{"formula": "orthorhombic WMo3Te8", "sg": "Imm2", "case": "under 1.5 GPa", "xc": "rev-vdW-DF2", "average volume per atom [Å3/atom]": 24.5}
{"formula": "rock-salt lithium iodide", "measured": "volume 27.00 Å³/atom (diffraction)", "xc": "PET-OMat-S (machine-learned potential)", "average volume per atom [Å3/atom]": 27.2}
{"formula": "Hg3STe2", "sg": "P3m1", "xc": "PET-OMat-S (machine-learned potential)", "average volume per atom [Å3/atom]": 33.6}
{"formula": "Hf2TiCN2", "sg": "P3m1", "xc": "DFT (PBE)", "average volume per atom [Å3/atom]": 11.3}
{"formula": "rhombohedral Cs6OI4", "sg": "R-3c", "xc": "DFT (PBE)", "average volume per atom [Å3/atom]": 53.1}
{"formula": "trigonal Ru3Ir", "sg": "P-3m1", "xc": "DFT (r2SCAN)", "average volume per atom [Å3/atom]": 13.7}
{"formula": "hexagonal MoSSe", "sg": "P6_3mc", "xc": "GFN1-xTB (tight binding)", "remark": "doubtful: it relaxed to a cell whose proportions differ from the given one's by over 8%", "average volume per atom [Å3/atom]": 18.9}
{"formula": "rhombohedral Sc3GaO6", "sg": "R-3", "xc": "MACE-MPA-0 (machine-learned potential)", "average volume per atom [Å3/atom]": 11.5}
{"formula": "trigonal TiSi3O8", "sg": "P3m1", "case": "+1.2% uniaxial deformation along [1-100]", "xc": "DFT (PBEsol)", "average volume per atom [Å3/atom]": 18.8}
{"formula": "hexagonal Ta5N6", "sg": "P6_3/mcm", "measured": "volume 10.92 Å³/atom (diffraction)", "xc": "MACE-MPA-0 (machine-learned potential)", "average volume per atom [Å3/atom]": 11.2}
{"formula": "In2AlGaO6", "sg": "Cm", "case": "-3% biaxial strain in the (100) plane", "xc": "SevenNet-0 (machine-learned potential)", "average volume per atom [Å3/atom]": 12.2}
{"formula": "orthorhombic Ti4CN3", "sg": "Cmmm", "case": "+3.6% uniaxial deformation along [001]", "xc": "MACE-MPA-0 (machine-learned potential)", "average volume per atom [Å3/atom]": 9.8}
{"formula": "orthorhombic AuCuSn2", "sg": "Pmma", "case": "-1.5% uniaxial deformation along [010]", "xc": "DFT (PBE)", "average volume per atom [Å3/atom]": 21.6}
{"formula": "orthorhombic Ta2NbN3", "sg": "Imm2", "case": "under biaxial strain of -1.2% in the (001) plane", "xc": "MACE-MPA-0 (machine-learned potential)", "average volume per atom [Å3/atom]": 11.2}
{"formula": "cubic TlBr (thallium bromide)", "sg": "F-43m", "measured": "TlBr (Pm-3m): volume 31.52 Å³/atom (diffraction)", "xc": "DFT (PBE)", "average volume per atom [Å3/atom]": 52.7}
{"formula": "Ga2InP2As", "sg": "P3m1", "case": "at 6 GPa", "xc": "SevenNet-l3i5 (machine-learned potential)", "average volume per atom [Å3/atom]": 21.6}
{"formula": "ilmenite-type zinc metastannate", "xc": "PBE+rVV10L", "average volume per atom [Å3/atom]": 11.8}
{"formula": "orthorhombic CaPbZr2O6", "sg": "Pmm2", "xc": "MACE-MPA-0 (machine-learned potential)", "average volume per atom [Å3/atom]": 15.0}
{"formula": "Na4SSe", "sg": "P4/mmm", "case": "+1% biaxial strain in the (001) plane", "xc": "DFT (PBEsol)", "average volume per atom [Å3/atom]": 24.6}
{"formula": "Bi2TeI", "sg": "R-3m", "case": "+0.75% biaxial strain in the (0001) plane", "xc": "PBE+D3(BJ)", "average volume per atom [Å3/atom]": 36.8}
{"formula": "cubic HfZrMo4", "sg": "F-43m", "xc": "DFT (PBEsol)", "average volume per atom [Å3/atom]": 17.7}
{"formula": "trigonal HfSi3C4", "sg": "P3m1", "case": "under 10 GPa", "xc": "GFN1-xTB (tight binding)", "average volume per atom [Å3/atom]": 11.9}
{"formula": "trigonal CdPbSeTe", "sg": "P3m1", "xc": "revPBE+D3(BJ)", "average volume per atom [Å3/atom]": 35.6}
{"formula": "tetragonal Mg2SnSiN4", "sg": "I-42m", "xc": "MACE-MPA-0 (machine-learned potential)", "average volume per atom [Å3/atom]": 12.4}
{"formula": "orthorhombic TaNbTi2Si4", "sg": "Pmmm", "case": "under 2.5 GPa", "xc": "LAK", "average volume per atom [Å3/atom]": 15.2}
{"formula": "trigonal As3Se2S", "sg": "P-3m1", "xc": "DFT (LDA)", "average volume per atom [Å3/atom]": 20.5}
{"formula": "monoclinic PtNi3Ge4", "sg": "Pm", "xc": "DFT (PBE)", "average volume per atom [Å3/atom]": 14.5}
{"formula": "monoclinic ZrCl4 (zirconium tetrachloride)", "sg": "P2/c", "measured": "volume 27.82 Å³/atom (diffraction)", "xc": "PBE+D3(BJ)", "average volume per atom [Å3/atom]": 27.6}
{"formula": "rhombohedral RuWN2", "sg": "R-3m", "xc": "DFT (r2SCAN)", "average volume per atom [Å3/atom]": 10.0}
{"formula": "orthorhombic Al5PAs3Sb", "sg": "Imm2", "xc": "PET-OMat-S (machine-learned potential)", "average volume per atom [Å3/atom]": 24.2}
{"formula": "Mg2ZnCdO4", "sg": "P-4m2", "xc": "DFT (PBEsol)", "average volume per atom [Å3/atom]": 12.8}
{"formula": "hexagonal TaAs (tantalum arsenide)", "sg": "P6_3mc", "xc": "PET-MAD-S 1.6 (machine-learned potential)", "average volume per atom [Å3/atom]": 18.7}